Computed values

Task: estimate the r²SCAN+rVV10 result for orthorhombic (NO2)TaF6 in Cmmm, no. 65.
Answer: average volume per atom 13.0 Å^3/atom

Q: What does r2SCAN meta-GGA give for orthorhombic MgCdO2 in Pna2_1, no. 33?
A: The heat of formation is -2.02 eV atom⁻¹.

Q: What does r2SCAN meta-GGA give for the (101) surface of GaAsO4 in C2221?
A: The surface energy per unit area is 0.82 J m-2.

Q: What does r²SCAN+rVV10 give for a (010)-oriented surface of orthorhombic HgGaSbTe in Pmn2_1, no. 31?
A: The ionization energy is 4.71 eV.

Task: estimate the r2SCAN meta-GGA result for Ca2LaN in I4/mmm (remark: the magnetic order is undecided).
Answer: maximum magnetic moment on an individual atom 0.03 μB, magnetisation μ0M 0.02 T and absolute spin polarisation at the Fermi level 2 %

Task: estimate the r2SCAN meta-GGA result for tetragonal GdAgTe2 in P-42_1m, no. 113 (temperature: 300).
Answer: Γ_4ph/Γ_total of heat-carrying phonons at 300 K (r2SCAN, BTE) 12.1 % and phonon mean-free-path at a normalised accumulated thermal conductivity of 0.5 at 300 K (Peierls–Boltzmann equation, r²SCAN) 25.3 nm

Q: What does r²SCAN with spin-orbit coupling, by independent particles and with the shift to HSE06's gap give for orthorhombic Y2Te3 in Fddd, no. 70 (gap: HSE06, wavelength: 589, thickness: 500) (remark: rough)?
A: The optical absorption coefficient at 589 nm including spin-orbit coupling is 5.25 per μm.

Q: What does HSE06 hybrid DFT give for monoclinic ScP3O9 in Cc, no. 9?
A: The calculated smallest direct gap is 7.39 eV.

Q: What does r²SCAN, for one domain at 0 K give for orthorhombic Gd5Y3O12 in I2_12_12_1, no. 24?
A: The unsigned longitudinal piezoelectric modulus d in the c direction is 0.0 pC/N.

Q: What does r2SCAN meta-GGA give for tetragonal BaAuZn2Ge in I4mm, no. 107?
A: The heat of formation is -0.51 eV atom⁻¹.

Q: What does r²SCAN+rVV10 give for hexagonal SrP in P-62m, no. 189?
A: The heat of formation is -1.25 eV atom⁻¹.

Task: estimate the HSE06 hybrid DFT result for monoclinic Mg2GaSbN4 in Pc, no. 7.
Answer: calculated smallest direct gap 2.92 eV

Q: What does r²SCAN+rVV10 give for tetragonal Sr5Si2Bi in I4/mcm, no. 140?
A: The G-modulus is 27 GPa and the Young modulus is 64 GPa.

Q: What does r²SCAN+rVV10 give for tetragonal Cu3AsSe4 in I-42m, no. 121?
A: The heat of formation is -0.18 eV atom⁻¹.
Measurements on it find a formation enthalpy of -146.3 kJ/mol (powder, 298 K, EMF).

Q: What does HSE06 hybrid DFT give for hexagonal Ba3(BO3)As in P6_3/mmc, no. 194?
A: The calculated bandgap is 2.25 eV.

Q: What does Boltzmann equation in r²SCAN+rVV10 give for tetragonal MgCdZn2Te4 in I-4, no. 82 (temperature: 300)?
A: The orientation-averaged phonon thermal conductivity at 300 K from r²SCAN Boltzmann transport calculations is 6.75 W/mK, the lowest directional κL at 300 K (r2SCAN, phonon BTE) is 6.56 W/mK, the κph anisotropy ratio (max/min, 300 K, r2SCAN-BTE) is 1.04, the mean relative phonon linewidth at 300 K (BTE, r2SCAN) is 1.18 % and the Wigner coherence term as a fraction of the total lattice thermal conductivity at 300 K (r2SCAN, Boltzmann transport) is 1.11 %.